First-principles data

Compound  Space group  Case  Method  Remark  Theoretical min. direct gap [eV]  experiment
trigonal AlSiCN  P3m1  (112̄0) face, 10.8 Å film  HSEsol  -  3.119  -
triclinic CsInBr₃  P1̄  (010) face, 7.5 Å film  HISS  -  4.190  -
Ga2AlBAs4  Cm  (010) surface, 5.7 Å film  optPBE-vdW  doubtful: the gap is so narrow that the bands may be crossed or inverted  0.178  -
rhombohedral MgCdSeTe  R3m  (112̄0) face, 6.6 Å film  HSE06  -  2.741  -
β-TaNO  P21/c  -  HSE06  -  3.364  smallest direct gap 2.67 eV (powder, optical)
YInSe3  P21/m  (100) surface, 13.9 Å film  HSE06  -  2.588  -
In3Al2N3P2  Cm  (010) surface, 7.2 Å film  optB88-vdW  -  1.162  -
cubic potassium polonide (K₂Po)  Fm3̄m  -  TASK  -  4.143  -
orthorhombic ZnInNO  Pmc2₁  -  HISS+SOC  -  1.875  -
monoclinic CdHg₂S₃  Cc  (010) face, 12.4 Å film  HISS+SOC  -  1.906  -
monoclinic Pb₃S₂Te  C2/c  (010) face, 13.0 Å film  HISS  -  1.629  -
orthorhombic BaYAgSe₃  Cmcm  (110) face, 4.0 Å film  PBEsol  -  1.137  -